Bi(10-11) surface (P6_3/mmc), slab thickness = 7.7 Å | GAM | surface energy per unit area: 0.38 J/m2 [expt.: Bi (phase not stated): mean surface energy 0.501 J/m² (509 to 518 K)]
Zr6RuBi2 (P31m), neutral Bi vacancy, 27-atom cell | GGA-PBEsol | electronic DOS in a window of about ±0.4 eV centered on the Fermi energy: 1.033 states/eV per atom
Ca5Mg (P-6m2) | mBEEF | electronic DOS in a window of about ±0.4 eV centered on the Fermi energy: 1.044 states/eV per atom
Ir4Sb4SeS3 (R3) | GGA-PBEsol | formation energy: -0.51 eV atom⁻¹
VCl3 (P-31m), sheet, 2 layers | r²SCAN+D3(BJ) | VBM depth below vacuum: 6.63 eV
Mg2Au9Zn (P4/mmm), Hg dopant on an Au site (Hg_Au) (site 1 of 4), site fraction 1/18 | WC (remark: doubtful) | electronic DOS in a window of about ±0.4 eV centered on the Fermi energy: 0.294 states/eV per atom
CaAgAs (P-62m) | LDA | volume per atom: 20.0 Å³ per atom [expt.: volume 21.32 Å³/atom (diffraction)]
ordered SrNi2Si0.5Ge0.5 (P2_1/m) | BEEF-vdW | electronic DOS in a window of about ±0.4 eV centered on the Fermi energy: 0.498 states/eV per atom
MgCoB(101) surface (P4/nmm), slab thickness = 11.9 Å | r²SCAN | WF: 4.75 eV
spinel CdIn2O4 | HSE06 | formation energy: -1.50 eV atom⁻¹
Cu8Si(100) surface (I4/mmm), slab thickness = 3.8 Å | HSE06 | calculated band gap: 0.00 eV
ordered LaZn2Sn0.5Ge1.5 (P-4m2), neutral Ge vacancy defect (Vac_Ge) (5-fold site), 30-atom supercell, referenced to the pure elements | r²SCAN+SOC | defect formation enthalpy ΔHf: 0.09 eV
Sc3SeS2 (Immm), (001) surface, 11.1 Å film | r²SCAN | WF: 2.84 eV
Mo3MnRu2 (P4/mmm) | GGA-PBEsol | total magnetic moment per atom: 0.09 μB/atom
RhCu5 (R32), (10-10) surface, 6.4 Å film | HSE06 | calculated band gap: 0.00 eV
PbCu2O3 (Cmmm) | r²SCAN | D_calc: 7.727 g/cm³ | average nearest-neighbor distance ⟨dNN⟩: 2.027 Å | average distance from Pb to its 8 nearest neighbors: 2.682 Å
SrTlSCl (R3m) | r²SCAN+rVV10 | lattice parameter along the a axis: 4.251 Å | cell parameter along the c axis: 23.22 Å
TiRu6Si5 (Cmmm) | r²SCAN | lattice parameter along the a axis: 4.146 Å | b-axis length: 12.47 Å | cell parameter along the c axis: 5.865 Å | D_calc: 8.704 g/cm³ | average nearest-neighbor distance ⟨dNN⟩: 2.517 Å | shortest interatomic distance: 2.501 Å
epsilon-InSe (P-6m2), Al substituting for In (site 2 of 2), 1 in 16 | vdW-DF3-opt2 | energy of substitution: -0.51 eV
La5GaAl2 (I4/mcm), Sn dopant on an Al site (Sn_Al), site fraction 1/8 | r²SCAN | ⟨d⟩ from the doped site to its 9 NNs: 3.310 Å | relative change in mean atomic volume: 0.965 %
Heusler NbCo2Al (Fm-3m), Bi substituting for Co, 1 in 16 | r²SCAN | energy of substitution: 4.85 eV
Hf6MnZn5 (Immm) | vdW-DF-cx | electronic DOS in a window of about ±0.4 eV centered on the Fermi energy: 0.493 states/eV per atom
BaCaCdPAs (Cmc21) | PET-MAD-S 1.6+D3(BJ) (machine-learned potential) | volume per atom: 26.9 Å³ per atom
CdIn2SiAs4 (I-42m), neutral Cd-on-In antisite (Cd_In), 32-atom supercell, referenced to the pure elements | LDA (remark: doubtful: it includes the strain energy of another functional's geometry) | defect formation enthalpy ΔHf: 0.85 eV